With DFT (r2SCAN), we obtain for intermetallic InTi5 in #187 (under 10 GPa) a lattice constant a of 2.920 Å, a lattice constant c of 13.67 Å, a density of 5.829 g/cm³, a mean distance to the nearest neighbour of 2.790 Å and a mean distance from the In site to its 12 nearest neighbours of 2.932 Å.
Calculations on SnSi5 in I-4m2 (+1.5% uniaxial strain along [001]) with DFT (r2SCAN) yield a lattice constant a of 3.953 Å, a lattice constant c of 17.21 Å, a density of 3.201 g/cm³, a mean distance to the nearest neighbour of 2.413 Å, a shortest distance from Sn to its first shell of neighbours of 2.557 Å and a longest distance from Sn to its first shell of neighbours of 2.557 Å.
With r2SCAN+D3(BJ), we obtain for hafnium titanium selenide (Hf2TiSe6) in #148 a lattice constant a of 6.386 Å, a lattice constant c of 18.44 Å, a density of 6.722 g/cm³, a mean distance to the nearest neighbour of 2.595 Å and a mean distance from Se to its 3 nearest neighbours of 2.629 Å.
Calculations on cesium thallium fluoride (Cs3TlF4) in #160 (+1% biaxial strain parallel to (0001)) with hybrid DFT (HSE06) yield a lattice constant a of 8.630 Å, a lattice constant c of 10.29 Å, a density of 5.097 g/cm³, a mean distance to the nearest neighbour of 2.724 Å, a shortest distance from Tl to its first shell of neighbours of 2.430 Å and a longest distance from Tl to its first shell of neighbours of 2.430 Å.
With DFT (r2SCAN), we obtain for intermetallic Ta4W5 in #164 a lattice constant a of 4.559 Å, a lattice constant c of 8.355 Å, a density of 18.14 g/cm³ and a mean distance to the nearest neighbour of 2.735 Å.
With DFT (r2SCAN), we obtain for magnesium silicide (MgSi) in #62 a lattice constant a of 8.062 Å, a lattice constant b of 3.605 Å, a lattice constant c of 5.195 Å, a density of 2.304 g/cm³ and a mean distance to the nearest neighbour of 2.540 Å.
With DFT (r2SCAN), we obtain for InGa6As7 in I-4m2 a lattice constant a of 4.050 Å, a lattice constant c of 40.16 Å, a density of 5.333 g/cm³ and a mean distance to the nearest neighbour of 2.471 Å.
With DFT (r2SCAN), we obtain for cesium potassium indium bromide (Cs2KInBr4) in #10 (under 3 GPa) a lattice constant a of 8.171 Å, a lattice constant b of 4.597 Å, a lattice constant c of 8.194 Å, a density of 4.203 g/cm³, a mean distance to the nearest neighbour of 3.248 Å and a shortest distance from Br to its first shell of neighbours of 3.172 Å.
Calculations on AlGaMgS2SeTe in #1 (+1.6% biaxial strain parallel to (001)) with DFT (r2SCAN) yield a lattice constant a of 5.765 Å, a lattice constant b of 6.025 Å, a lattice constant c of 6.529 Å, a density of 3.594 g/cm³, a mean distance to the nearest neighbour of 2.372 Å and a shortest distance from S to its first shell of neighbours of 2.267 Å.
With hybrid DFT (HSE06), we obtain for wolframite-type nickel molybdate (remark: not the ground state) a lattice constant a of 4.604 Å, a lattice constant b of 5.689 Å, a lattice constant c of 4.849 Å, a density of 5.718 g/cm³, a mean distance to the nearest neighbour of 1.848 Å and a β of the conventional cell of 90.76 °.
With DFT (r2SCAN), we obtain for Y2FeNi in P4/mmm a lattice constant a of 3.385 Å, a lattice constant c of 6.970 Å, a density of 6.080 g/cm³, a mean distance to the nearest neighbour of 2.942 Å and a mean distance from Fe to its 8 nearest neighbours of 2.998 Å.
Calculations on Hg2SSe in I-42d with DFT (PBEsol) yield a lattice constant a of 6.006 Å, a lattice constant c of 11.99 Å, a density of 7.866 g/cm³, a mean distance to the nearest neighbour of 2.574 Å and a shortest distance from Hg to another atom of 2.548 Å.
Calculations on IO6PbSc in #149 with hybrid DFT (HSE06) yield a lattice constant a of 5.361 Å, a lattice constant c of 5.322 Å, a density of 5.955 g/cm³ and a mean distance to the nearest neighbour of 1.980 Å.
With DFT (r2SCAN), we obtain for C6Si2VW3 in #156 (under 5 GPa) a lattice constant a of 3.088 Å, a lattice constant c of 16.73 Å, a density of 8.786 g/cm³, a mean distance to the nearest neighbour of 1.932 Å, a shortest distance from Si to its first shell of neighbours of 1.866 Å and a longest distance from Si to its first shell of neighbours of 1.939 Å.
With DFT (r2SCAN), we obtain for AsGa3InN3 in #8 a lattice constant a of 11.29 Å, a lattice constant b of 3.463 Å, a lattice constant c of 6.104 Å, a density of 6.229 g/cm³, a mean distance to the nearest neighbour of 2.035 Å and a β of the conventional cell of 99.85 °.
Calculations on BrCsIK in #160 (uniaxial strain ∥ [0001]: +2%) with DFT (r2SCAN) yield a lattice constant a of 5.017 Å, a lattice constant c of 25.75 Å, a density of 3.363 g/cm³, a mean distance to the nearest neighbour of 3.504 Å, a shortest distance from Br to its first shell of neighbours of 3.407 Å and a longest distance from Br to its first shell of neighbours of 3.648 Å.
With DFT (PBEsol), we obtain for BGa2NP2 in #8 a lattice constant a of 11.22 Å, a lattice constant b of 3.391 Å, a lattice constant c of 4.876 Å, a density of 4.462 g/cm³, a mean distance to the nearest neighbour of 1.856 Å and a β of the conventional cell of 114.8 °.
Calculations on PbHfO3 (lead hafnate) in #12 with hybrid DFT (HSE06) yield a lattice constant a of 11.02 Å, a lattice constant b of 3.993 Å, a lattice constant c of 7.009 Å, a density of 9.409 g/cm³, a mean distance to the nearest neighbour of 2.086 Å and a β of the conventional cell of 96.98 °.
With DFT (r2SCAN), we obtain for full-Heusler AlFe2Ta a lattice constant a of 5.866 Å, a density of 10.52 g/cm³, a mean distance to the nearest neighbour of 2.540 Å, a shortest distance from Ta to its first shell of neighbours of 2.540 Å and a longest distance from Ta to its first shell of neighbours of 2.540 Å.
Calculations on ordered Ga0.6Al0.4N in #119 with DFT (r2SCAN) yield a lattice constant a of 3.150 Å, a lattice constant c of 22.21 Å, a density of 5.023 g/cm³, a mean distance to the nearest neighbour of 1.920 Å, a shortest distance from Ga to its first shell of neighbours of 1.944 Å and a longest distance from Ga to its first shell of neighbours of 1.951 Å.
Calculations on ordered Mg0.5Zn0.5O in #12 (uniaxial strain ∥ [010]: -1%) with DFT (r2SCAN) yield a lattice constant a of 9.961 Å, a lattice constant b of 2.968 Å, a lattice constant c of 5.198 Å, a density of 5.338 g/cm³, a mean distance to the nearest neighbour of 2.102 Å and a shortest distance from Mg to its first shell of neighbours of 2.090 Å.
Calculations on Li2Ta2SeS3 in P3m1 (+1.5% uniaxial strain along [1-100]) with DFT (r2SCAN) yield a lattice constant a of 3.419 Å, a lattice constant c of 13.06 Å, a density of 6.980 g/cm³, a mean distance to the nearest neighbour of 2.522 Å, a shortest distance from Se to its first shell of neighbours of 2.593 Å and a longest distance from Se to its first shell of neighbours of 2.670 Å.
Calculations on GeIn2N4Zn in #121 with hybrid DFT (HSE06) yield a lattice constant a of 4.774 Å, a lattice constant c of 9.364 Å, a density of 6.592 g/cm³ and a mean distance to the nearest neighbour of 1.967 Å.
With DFT (r2SCAN), we obtain for Mg5SSeTe3 in R3m (-1.6% uniaxial strain along [0001]) a lattice constant a of 4.398 Å, a lattice constant c of 53.07 Å, a density of 3.449 g/cm³, a mean distance to the nearest neighbour of 2.618 Å, a shortest distance from S to its first shell of neighbours of 2.430 Å and a longest distance from S to its first shell of neighbours of 2.604 Å.
Calculations on Pt2Si in I4/mmm (-2% uniaxial strain along [001]) with DFT (r2SCAN) yield a lattice constant a of 3.968 Å, a lattice constant c of 5.841 Å, a density of 15.10 g/cm³, a mean distance to the nearest neighbour of 2.464 Å, a shortest distance from Pt to its first shell of neighbours of 2.464 Å and a longest distance from Pt to its first shell of neighbours of 2.920 Å. Experiment gives unstrained Pt2Si (I4/mmm) a = 3.933, c = 5.91 Å and a density of 16.268 g/cm³ (X-ray).
Calculations on ordered ScTe0.5Se1.5 in #1 (-4.5% biaxial strain parallel to (010)) with DFT (r2SCAN) yield a lattice constant a of 6.436 Å, a lattice constant b of 7.014 Å, a lattice constant c of 7.257 Å, a density of 5.077 g/cm³, a mean distance to the nearest neighbour of 2.607 Å and a shortest distance from Se to its first shell of neighbours of 2.376 Å.
Calculations on Zr3C2N in P-3m1 with DFT (r2SCAN) yield a lattice constant a of 3.304 Å, a lattice constant c of 8.096 Å, a density of 6.761 g/cm³ and a mean distance to the nearest neighbour of 2.316 Å.
With DFT (r2SCAN), we obtain for Ba2SrIn2 in P-3m1 a lattice constant a of 5.760 Å, a lattice constant c of 7.470 Å, a density of 4.580 g/cm³ and a mean distance to the nearest neighbour of 3.522 Å.
Calculations on indium gallium aluminum phosphide (InGa2Al3P6) in #115 (under 1 GPa) with DFT (r2SCAN) yield a lattice constant a of 3.897 Å, a lattice constant c of 16.56 Å, a density of 3.441 g/cm³, a mean distance to the nearest neighbour of 2.374 Å, a shortest distance from Ga to its first shell of neighbours of 2.369 Å and a longest distance from Ga to its first shell of neighbours of 2.369 Å.
With DFT (r2SCAN), we obtain for ScGaAl2N4 in P-42m (+1.5% biaxial strain in the (001) plane) a lattice constant a of 4.583 Å, a lattice constant c of 4.487 Å, a density of 3.960 g/cm³, a mean distance to the nearest neighbour of 1.946 Å, a shortest distance from Ga to its first shell of neighbours of 1.984 Å and a longest distance from Ga to its first shell of neighbours of 1.984 Å.
With DFT (PBEsol), we obtain for NiO in R-3m a lattice constant a of 2.923 Å, a lattice constant c of 7.087 Å, a density of 7.095 g/cm³, a mean distance to the nearest neighbour of 2.060 Å, a shortest distance from Ni to its first shell of neighbours of 2.060 Å and a longest distance from Ni to its first shell of neighbours of 2.060 Å. When it is measured, a = 4.18 Å (NaCl type, rhombohedrally distorted) and the density is 6.853 g/cm³ (trigonal, 300 K, X-ray density).
With DFT (PBEsol), we obtain for Ca2GdO3 in P-3m1 (remark: not the ground state) a lattice constant a of 3.369 Å, a lattice constant c of 8.365 Å, a density of 5.762 g/cm³ and a mean distance to the nearest neighbour of 2.388 Å.